DFT results

| Compound | Symmetry | Case | Theory | V/N [Å^3/atom] | experimental value |
|---|---|---|---|---|---|
| ThNCl | P4/nmm, no. 129 | - | vdW-DF-cx | 19 | - |
| WReSi3 | P4/nmm | - | r2SCAN | 13 | - |
| Cs8BiTe | P4mm, no. 99 | - | rev-vdW-DF2 | 72 | - |
| KPd3H | Pm-3m, no. 221 | - | r2SCAN+rVV10 | 14 | - |
| Pd2Pt2Te | Cmcm, no. 63 | - | r2SCAN | 19 | - |
| La5Tl3 | P6_3/mcm, no. 193 | - | PBE | 35 | - |
| BiTh2N2 | I4/mmm, no. 139 | - | r2SCAN+rVV10 | 23 | volume = 22.62 Å³/atom (diffraction) |
| ThBrF3 | Pnma, no. 62 | - | r2SCAN+rVV10 | 17 | - |
| BaAl2O(BO3)2 | R32 | - | r2SCAN+rVV10 | 15 | - |
| NaYO2 | R-3m, no. 166 | - | r2SCAN | 14 | NaYO2 (C2/c): volume = 13.62 Å³/atom (diffraction) |
| TmCu2ScS4 | P2/m | - | r2SCAN | 19 | - |
| Nb4FeP | P4/mcc | - | r2SCAN | 16 | - |
| La2Ni2GaGe3 | Amm2, no. 38 | - | LDA | 18 | - |
| NaBaHTe | P-6m2, no. 187 | - | r2SCAN+rVV10 | 26 | - |
| La2YNi2 | R-3, no. 148 | spin-unpolarized | r2SCAN | 25 | - |
| La2ThSi2 | P4/mbm, no. 127 | - | r2SCAN+rVV10 | 27 | - |